Computed values

Compound & Symmetry & System & experimental value & Theory & Calculated band gap [eV] \\
\hline
HgZn2Te3 (010) & Imm2 & 6.6 Å thick layer & - & DFT (PBEsol) & 1.23 \\
BaSrCu2Si2 & - & (11-20) surface slab, approx. thickness 8 Å, Cs instead of the outermost Ba & - & HSEsol+SOC & 0.00 \\
SnGeTe2 & R3m & - & - & hybrid DFT (HSE06) & 0.29 \\
AsNbO4 & P-1 & sheet, 2 layers & - & DFT (LDA) & 2.78 \\
KGdTe4 & P4/nbm & - & - & DFT (PBEsol) & 0.00 \\
Zr4WZn3 (110) & P4/mmm & 4.7 Å thick layer & - & HSEsol & 0.00 \\
TaNbSbO7F & Amm2 & - & - & hybrid DFT (HSE06) & 3.22 \\
Ta3WMo2 (101) & P4/mmm & 9.1 Å thick layer & - & HISS & 0.00 \\
orthorhombic AgInS2 (100) & - & 14.0 Å thick layer & bulk AgInS2 (Pna21): band gap 1.98 eV (300 K, polarized electroreflectance) & r2SCAN+D4 & 1.10 \\
Ga2Al3As2Sb3 (11-20) & R3m & 8.4 Å thick layer & - & HSE12s & 1.36 \\
BaZnSn2 (001) & Cmcm & 9.5 Å thick layer & - & hybrid DFT (HSE06) & 0.00 \\
Ba2TeSeS2 & Pm & - & - & HSE06+D3 & 1.33 \\
HfZrSn (100) & Pnma & 11.7 Å thick layer & - & hybrid DFT (HSE06) & 0.00 \\
Al2Mo4W & R3m & - & - & HSEsol & 0.00 \\
Zn2Cr3O8 & C2/m & (100) surface, 14.2 Å film & - & DFT (PBEsol) & 0.00 \\
SrRh2Sn2 (100) & I4/mmm & 8.8 Å thick layer & - & PBEsol+SOC & 0.00 \\
BaPd2SnSb (100) & P4/nmm & 4.7 Å thick layer & - & HISS & 0.00 \\
Nb2Ru (001) & I4/mmm & 14.4 Å thick layer & - & hybrid DFT (HSE06) & 0.00 \\
In3GaPAs3 (010) & Cm & 8.4 Å thick layer & - & hybrid DFT (HSE06) & 1.69 \\
LaSbO4 (001) & C2/c & 10.2 Å thick layer & - & HISS & 4.63 \\
MgCu2In & Fm-3m & - & - & MS-PBEl & 0.00 \\
Ti2Ge (10-10) & P-62m & 17.9 Å thick layer & - & hybrid DFT (HSE06) & 0.00 \\
Sr2CaCu3O6 & C2/m & - & - & DFT (PBEsol) & 0.00 \\
TaNb2Ge6 (001) & C222 & 20.2 Å thick layer & - & hybrid DFT (HSE06) & 0.00 \\
LiCl2 & P-1 & - & - & HISS & 5.05 \\
YAgSnPbS4 & P2/m & - & - & DFT (r2SCAN) & 0.88 \\
FeCo3Pd2 (11-20) & P3m1 & 5.2 Å thick layer & - & hybrid DFT (HSE06) & 0.00 \\
Ti2WCu4Al (010) & P21/m & 6.7 Å thick layer & - & hybrid DFT (HSE06) & 0.00 \\
CaFeRuSiP & Imm2 & - & - & DFT (LDA) & 0.00 \\
NbVSi & Pnma & (001) surface, 7.9 Å film & - & hybrid DFT (HSE06) & 0.00 \\
Hf2S3 (010) & C2/m & 10.6 Å thick layer & - & hybrid DFT (HSE06) & 0.00 \\
La2Ni3Si2 & - & (001) surface slab, approximately 12 Å thick, indexed in the ordered unit cell, with Pd on the outermost Ni sites & - & hybrid DFT (HSE06) & 0.00 \\